At the HISS level, L12 zirconium trialuminide (under 6 GPa pressure) shows a volume of 16.2 Å³ per atom. Measurements on ZrAl3 (I4/mmm) at ambient pressure find a volume of 17.28 Å³/atom (diffraction).

At the DFT-LDA level, GaSi5 (space group P-3m1) shows an electronic density of states near the Fermi level (within about 0.2 eV) of 0.445 states/eV per atom.

According to HSE06 hybrid DFT, MgCd3SSe3 (space group R3m) (under biaxial strain of +2% in the (0001) plane) has a volume of 28.1 Å³ per atom.

At the r2SCAN meta-GGA level, MnVFe10 (space group C2/m) (remark: doubtful) shows an electronic density of states near the Fermi level (within about 0.4 eV) of 0.689 states/eV per atom, a spin polarization P close to the Fermi level of -47.72 %, a highest Gamma-point phonon wavenumber of the calculated cell of 319.1 1/cm and a highest spin moment of any atom of 3.265 μB.